Computed values

rev-vdW-DF2 run on monoclinic Ga3BNSb3 (No. 8) finished: density of states within about 0.2 eV of the Fermi energy = 0.246 states/eV per atom
LDA run on trigonal GaAl2In3Sb6 (No. 157), +1.5% (0001) biaxial strain, out-of-plane dimension fixed (remark: doubtful: the gap is so narrow that the bands may be crossed or inverted) finished: computed minimum vertical band gap = 0.072 eV
HSE06 run on monoclinic B3AlN4 (No. 8) finished: ρ = 3.292 g/cm^3, mean nearest-neighbour (NN) spacing = 1.576 Å, unit cell dimension a = 9.552 Å, lattice constant b = 2.653 Å, c lattice constant = 4.648 Å, interaxial angle β in the conventional cell = 98.59 °
r2SCAN run on rhombohedral Pt2NaS3 (No. 166), in the unit cell of NaPt2Se3 finished: softest optical mode frequency at q = 0 (negative if unstable) = 34.79 1/cm
HSE06+D3(BJ) run on orthorhombic PtPO2F6 (No. 65) (remark: doubtful) finished: computed electronic band gap = 1.3 eV
GAM run on rhombohedral AlCdPSe (No. 160) finished: electron effective mass m* = 0.14 m_e
LDA run on 8H-carborundum, +3% uniaxial deformation along [0001] finished: computed electronic band gap = 1.6 eV; vs expt.: unstrained SiC (8-layer polytype, P63mc): band gap 2.8 eV (optical)
PBEsol run on orthorhombic Au5Nb (No. 65), -2.4% uniaxial deformation along [001] finished: softest optical mode frequency at q = 0 (negative if unstable) = 54.70 1/cm
r2SCAN run on Ga2AlAs3 (Cmc21) finished: electron effective mass m* = 0.12 m_e
PBEsol run on tetragonal Nb2YGe2 (No. 139) finished: cell volume per atom = 19 Å³ per atom
HSE06 run on cubic trivanadium silicide, -2% uniaxial deformation along [110] finished: computed electronic band gap = 0.0 eV; vs expt.: unstrained V3Si (Pm-3n): band gap 0 eV (a metal, no gap)
HSE06 run on monoclinic SnAg4Au (No. 12) finished: cell volume per atom = 19 Å³ per atom